DFT results

In the lab, WSSe (Janus 2H-type monolayer, P3m1) shows a highest zone-centre phonon of 420 cm⁻¹ (monolayer, 298 K, Raman). At the rVV10 level, WSSe (space group P-6m2, #187) (under +1.2% shear between [1-100] and [0001]) (remark: without LO-TO splitting) shows a highest zone-center phonon frequency of 403 cm⁻¹.
According to PBEsol, L12 Fe3Ga (space group Pm-3m, #221) ((001) in-plane biaxial strain of -2%) (remark: without LO-TO splitting) has a highest zone-center phonon frequency of 313 cm⁻¹.
According to r2SCAN, Sc2AlGaN4 (space group C2/m) (+2.4% biaxial strain in the (001) plane, other dimensions held) (remark: without LO-TO splitting) has a highest zone-center phonon frequency of 644 cm⁻¹.
According to MACE-MPA-0+D3(BJ) (machine-learned potential), La6IrO12 (space group R-3) (remark: without LO-TO splitting) has a highest zone-center phonon frequency of 585 cm⁻¹.
At the PBEsol level, lanthanum diarsenide (LaAs2) (space group P21/m, #11) (remark: without LO-TO splitting) shows a highest zone-center phonon frequency of 179 cm⁻¹.
At the rVV10 level, SrO4Br2 (space group Ccce, #68) (remark: without LO-TO splitting) shows a highest zone-center phonon frequency of 685 cm⁻¹.
Experimentally, unstrained Bi (rhombohedral, R-3m) has a highest zone-centre phonon of 90 cm⁻¹ (single crystal, 300 K, Raman scattering). According to PBEsol, alpha-elemental bismuth (+1.5% uniaxial deformation along [1-100]) (remark: without LO-TO splitting) has a highest zone-center phonon frequency of 96 cm⁻¹.
At the PBEsol level, Mg3PBr3 (space group Pm, #6) (using the Mg3PCl3 cell parameters) (remark: without LO-TO splitting) shows a highest zone-center phonon frequency of 459 cm⁻¹.